Calculated properties

Calculations on a two-dimensional structure of monoclinic ordered W$_{0.5}$Mo$_{0.5}$SSe in Cm (number of layers: 2) with r²SCAN yield an ionization potential of 5.36 eV.

Calculations on a neutral Zr monovacancy (V$_{Zr}$) (site 2 of 3) in rhombohedral Zr$_{3}$HfCN$_{3}$ in R3m (32-atom host supercell, chemical potentials taken from the elemental phases) with PET-OMAD-S (machine-learned potential) yield a defect formation energy of 5.45 eV.

Calculations on tetragonal Al$_{2}$AgTlF$_{8}$ in I4/mmm with r²SCAN yield an average ε$_{∞}$ of 2.570 and a long-wavelength refractive index n$_{∞}$ averaged over polarisation directions of 1.603.

With GGA-PBE, we obtain for rhombohedral ordered Y$_{2}$Hf$_{0.5}$Zr$_{1.5}$O$_{7}$ in R$\bar{3}$m an alloy formation enthalpy from the Fd$\bar{3}$m parent compounds Y$_{2}$Hf$_{2}$O$_{7}$ and Y$_{2}$Zr$_{2}$O$_{7}$ of 0.207 meV per atom.

Calculations on trigonal CrGeTe$_{2}$ in P$\bar{3}$m1 with GGA-PBE yield a wavenumber of the lowest-lying optical phonon at the Brillouin zone centre (negative if imaginary) of 68.63 1/cm.

Calculations on the (110) tetragonal Al$_{2}$RhRu surface in P4/mmm (10.6-Å-thick slab) with GGA-PBE yield an average DOS within approximately ±0.2 eV of the Fermi level of 0.678 states/eV per atom.

Calculations on a neutral Co monovacancy (V$_{Co}$) in 2H-barium cobaltite (30-site supercell) with GGA-PBEsol yield an average DOS within approximately ±0.4 eV of the Fermi level of 0.479 states/eV per atom, a spin polarization P close to the Fermi level of -75.44 %, a total spin magnetic moment of the cell of 9 μB and a largest single-site spin moment (m$_{max}$) of 1.289 μB.

Calculations on a two-dimensional structure of ZrSnS$_{4}$ with GGA-PBEsol yield a lattice constant a of 3.626 Å, a b lattice parameter of 6.371 Å, an average distance from each atom to its closest neighbor of 2.545 Å, a thickness between the outermost atoms of 2.930 Å and an avg. distance from Zr to its 6 NNs of 2.564 Å.

With r2SCAN+D3(BJ)-ATM, we obtain for a neutral In monovacancy (V$_{In}$) in wurtzite indium nitride (36-site supercell) a total spin magnetic moment of the cell of 3.053 μB and a largest single-site spin moment (m$_{max}$) of 0.637 μB.

With optB86b-vdW, we obtain for the (001) orthorhombic Fe$_{2}$MoB$_{4}$ surface in Immm (12.5-Å-thick slab) (remark: doubtful: it includes the strain energy of another functional's geometry) a surface energy of 2.83 J m⁻².

Calculations on the (001) monoclinic ordered Hf$_{0.5}$Zr$_{0.5}$O$_{2}$ surface in P2$_{1}$/c (10.7-Å-thick slab) with GGA-PBE yield an ionization potential of 6.54 eV.

When TlBiS2 (R-3m) is measured, a = 4.104, c = 21.93 Å (X-ray diffraction). Calculations on TlBiS2 in R-3m with GGA-PBEsol yield a lattice constant a of 4.085 Å and a lattice parameter c of 21.70 Å.